Experimentally, Ba2O18Te3V4 (C2/c) has a volume of 15.09 Å³/atom (293 K, diffraction). We ran r²SCAN0 on Ba2O18Te3V4 (C2/c) and found that its volume per atom is 15 Å³ per atom.
In experiments on SiI4 (Pa-3), a = 11.99 Å (cubic, X-ray diffraction). We ran r²SCAN+D3 on silicon tetraiodide (Pa-3) and found that its unit-cell parameter a is 11.952 angstrom.
Experimentally, MnWO4 (P2/c) has a volume of 11.50 Å³/atom (diffraction). We ran optB86b-vdW on manganese tungstate (P2/c) and found that its volume per atom is 11 Å³ per atom.
We ran B3LYP on C15 HfCo2 (Fd-3m) and found that its spin moment of hafnium is 0.17 Bohr magnetons and its spin moment of cobalt is 1.86 Bohr magnetons.
Experimentally, AlN (P63mc) has a C33 of 389 GPa (wurtzite, 298 K), a C44 of 118 GPa (hexagonal, single crystal, 298 K) and a C66 of 130 GPa. We ran r²SCANh on aluminum nitride and found that its elastic stiffness constant C33 is 390 GPa, its elastic stiffness constant C44 is 126 GPa and its elastic stiffness constant C66 is 138 GPa.
In the lab, PtSb2 (Pa-3) shows a smallest direct gap of 0.4 eV. When pyrite-type platinum diantimonide is calculated with r²SCANh, the calculated lowest direct bandgap is 0.50 eV.
We ran r²SCAN+D4 on orthorhombic gadolinium aluminate (remark: in its own antiferromagnetic order) and found that its magnetization M is 0.0 μB per atom.
We ran HSEsol on wolframite-type magnesium tungstate (remark: the highest polar mode's) and found that its TO(Γ) frequency is 908 cm⁻¹.
In the lab, NiSO4·H2O (C2/c) shows a volume of 9.50 Å³/atom (193 K, diffraction). We ran BLYP on dwornikite (NiSO4·H2O) and found that its volume per atom is 10 Å³ per atom.
Experimentally, CsF (Fm-3m) has a bulk modulus of 23.5 GPa (rock-salt). When NaCl-type cesium fluoride is calculated with r²SCAN+rVV10, the bulk elastic modulus is 29 GPa.
When Zn2Zr (Fd-3m) is measured, the formation enthalpy is -148 kJ/mol, or -0.512 eV/atom (298 K). When MgCu2-type Zn2Zr is calculated with rVV10, the heat of formation is -0.3 eV per atom.
When BaHgS2 (Pmc21) is calculated with optB88-vdW, the heat of formation is -1.3 eV per atom.
We ran optB86b-vdW on dichromium nitride (P-31m) and found that its spin moment of chromium is 0.00 Bohr magnetons.
Experimentally, BaZnF4 (Cmc21) has a volume of 14.79 Å³/atom (10 K, diffraction). When barium zinc fluoride (Cmc2_1) is calculated with vdW-DF3-opt2, the volume per atom is 15 Å³ per atom.
Experimentally, Al2Ca (Fd-3m) has a Young's modulus of 85.5 GPa (nanoindentation) and a C11 of 97 GPa. When cubic Laves phase Al2Ca is calculated with optB88-vdW, the shear modulus of a randomly oriented polycrystal is 40.0 GPa, the isotropic Young's modulus is 97.3 GPa, the isotropic Poisson's ratio is 0.217, the elastic stiffness constant C11 is 112 GPa, the elastic stiffness constant C12 is 29.7 GPa and the elastic stiffness constant C13 is 29.7 GPa.
Measurements on BLi2Pd3 (P4332) find a = 6.753 Å (diffraction). When BLi2Pd3 (P4_332) is calculated with r²SCAN+D3, the unit-cell parameter a is 6.726 angstrom.
In experiments on Eu3In2P4 (Pnnm), the band gap is 0.5 eV (approximate, from Eg/2kT fit over 130-300 K, resistivity vs temperature). We ran r²SCAN0 on Eu3In2P4 (Pnnm) and found that its calculated lowest direct bandgap is 1.33 eV.
We ran r²SCAN0 on PrPt (Pnma) and found that its volume per atom is 25 Å³ per atom.
In experiments on Nd2Ti2O7 (P21), the volume is 12.26 Å³/atom (293 K, diffraction). We ran DFT (r2SCAN) on layered perovskite neodymium dititanate and found that its volume per atom is 12 Å³ per atom.
When GaTi2 (P6_3/mmc) is calculated with vdW-DF3-opt2, the spin moment of titanium is 0.00 Bohr magnetons.
We ran r²SCAN+rVV10 on iron disilicide (Cmce) and found that its magnetization M is 0.0 μB per atom.
As measured, K4Si23 (Pm-3n) has a Debye temperature of 577 K (type-I clathrate). We ran optB86b-vdW on type-I clathrate K4Si23 and found that its longitudinal sound speed is 7.68 km/s, its transverse sound velocity is 4.60 km/s and its Debye temperature θ_D is 556 K.
Measurements on DyVO4 (I41/amd) find a = 7.12, c = 6.29 Å (powder XRD). We ran SCAN on zircon dysprosium vanadate and found that its unit-cell parameter a is 7.090 angstrom and its cell parameter along the c axis is 6.260 angstrom.
When Nb3Br8 (R-3m) is calculated with r²SCAN0, the heat of formation is -1.2 eV per atom.
In experiments on PbCrO4 (P21/c), b = 7.438 Å (single crystal, single-crystal X-ray diffraction, on the paper's own axes). We ran revPBE+D3 on crocoite (lead chromate) (remark: D3 may have made this false) and found that its unit-cell parameter a is 6.877 angstrom, its unit-cell parameter b is 7.508 angstrom, its cell parameter along the c axis is 8.831 angstrom and its lattice parameter β is 127.74 degrees.
We ran DFT (PBE) on rock-salt samarium monotelluride (Fm-3m) (valence configuration includes 4f) and found that its shear modulus of a randomly oriented polycrystal is 24.0 GPa, its isotropic Young's modulus is 58.8 GPa, its isotropic Poisson's ratio is 0.224, its elastic stiffness constant C11 is 97.5 GPa, its elastic stiffness constant C12 is 4.5 GPa and its elastic stiffness constant C13 is 4.5 GPa.
We ran DFT (PBE) on cesium bismuth bromide perovskite and found that its heat of formation is -1.3 eV per atom.
Experiment gives SrBi2Nb2O9 (Cmc21) a = 25, b = 5.506, c = 5.506 Å (diffraction, on the paper's own axes). We ran vdW-DF-cx on orthorhombic strontium bismuth niobate and found that its unit-cell parameter a is 24.747 angstrom, its unit-cell parameter b is 5.548 angstrom and its cell parameter along the c axis is 5.544 angstrom.
Experimentally, PbSe (Fm-3m) has a volume of 28.45 Å³/atom (120 K, diffraction). When B1 lead selenide is calculated with MS2, the volume per atom is 29 Å³ per atom.
We ran revPBE+D3 on barium manganite (P6_3mc) and found that its maximum phonon frequency at Γ with the non-analytical term correction is 658 cm⁻¹.
Experiment gives CaTe (Fm-3m) a = 6.35 Å (NaCl type, 298 K). We ran r²SCAN+D3 on rock-salt CaTe (Fm-3m) and found that its unit-cell parameter a is 6.336 angstrom.
We ran DFT (PBEsol) on Ce3Ga3Ge2O10S3 (P-62c) and found that its cell parameter along the c axis is 7.329 angstrom.